[r2SCAN] cubic BaFeO3, under 6 GPa pressure: total magnetic moment per atom = 0.8 μ_B/atom; vs expt.: BaFeO3 (cubic perovskite, Pm-3m) at ambient pressure: saturation moment per atom 0.7 μB (powder, in a saturating field, magnetisation)
[evGW0@r²SCAN] Ba2OP2Sr2 (#139), +1% biaxial strain parallel to (001): calculated band gap = 1.5 eV